Sc2InN3 (space group I4/mmm)
functional: DFT-PBE
volume: 12.0 Å³/atom

NiCoAl (space group F-43m), -2.25% biaxial strain parallel to (001)
functional: EAM (force field)
volume: 13.1 Å³/atom

GaAlO3 (space group R32)
functional: DFT (LDA)
volume: 9.1 Å³/atom

lanthanum lutetium oxide (space group Pnma), uniaxially strained by +3% along [010]
functional: DFT-PBE
volume: 14.9 Å³/atom

Ni3Sn4 (space group C2/m), +0.5% biaxial strain parallel to (001)
functional: SevenNet-0 (machine-learned potential)
volume: 18.4 Å³/atom
experimental value: unstrained Ni3Sn4 (C2/m): volume = 17.86 Å³/atom (diffraction)

ordered Ge0.5Si0.5O2 (space group P2_1)
functional: PET-OMat-S (machine-learned potential)
volume: 15.5 Å³/atom

half-Heusler MnPdSb (space group F-43m)
functional: DFT (r2SCAN)
volume: 19.9 Å³/atom
experimental value: volume = 20.16 Å³/atom (diffraction)

AgCuAl2 (space group P-6m2), -1.5% biaxial strain parallel to (0001)
functional: PET-MAD-S 1.6 (machine-learned potential)
volume: 14.7 Å³/atom

AgAl (space group Cmmm)
functional: DFT-PBEsol
volume: 16.5 Å³/atom
experimental value: AgAl (R-3m): volume = 17.18 Å³/atom (diffraction)

ordered Ta0.75Nb0.25NO (space group Cm)
functional: DFT-PBEsol
volume: 13.4 Å³/atom

ordered PbS0.25Se0.5Te0.25 (space group Pmm2), -4.5% biaxial strain parallel to (001)
functional: GFN1-xTB (tight binding)
volume: 27.7 Å³/atom

Ir2CoNi5Si8 (space group Pm), uniaxially strained by +1% along [010]
functional: MACE-MPA-0 (machine-learned potential)
volume: 12.7 Å³/atom

ordered In1.5Al0.5PN (space group Amm2)
functional: DFT-PBE
volume: 19.2 Å³/atom

MgNi2Ga (space group Fm-3m)
functional: DFT-PBEsol
volume: 12.5 Å³/atom

CsNiCl3 (space group P63/mmc), +2.4% uniaxial strain along [0001]
functional: DFT-PBEsol
volume: 25.8 Å³/atom
experimental value: unstrained CsNiCl3 (P63/mmc): volume = 25.93 Å³/atom (100 K, diffraction)

Rb2HgF4 (space group I4/mmm)
functional: DFT-PBEsol
volume: 20.6 Å³/atom

zinc-blende gallium(III) arsenide (space group F-43m), +1.5% biaxial strain parallel to (001)
functional: GFN1-xTB (tight binding)
volume: 24.4 Å³/atom
experimental value: unstrained GaAs (F-43m): volume = 22.59 Å³/atom (diffraction)

In6Se7 (space group P21/m), -0.75% biaxial strain in the (100) plane
functional: DFT-PBEsol
volume: 25.1 Å³/atom
experimental value: unstrained In6Se7 (P21): volume = 25.55 Å³/atom (diffraction)

GaAlN2 (space group P3m1)
functional: PET-OMAD-S (machine-learned potential)
volume: 10.9 Å³/atom

MnNiAs2 (space group P-3m1)
functional: DFT-PBE
remark: not the ground state
volume: 15.0 Å³/atom

Ag2Co3 (space group R-3m)
functional: MACE-MPA-0 (machine-learned potential)
volume: 13.9 Å³/atom

ordered Cd0.5Zn0.5S (space group P3m1), +1.5% biaxial strain parallel to (11-20)
functional: DFT (LDA)
volume: 21.9 Å³/atom

Hf2MoRu3Si3 (space group Amm2)
functional: PET-OMAD-S (machine-learned potential)
volume: 14.8 Å³/atom

ordered Zr0.5Ti0.5S2 (space group P4/nbm), initial Pban structure
functional: PET-OMat-S (machine-learned potential)
volume: 19.8 Å³/atom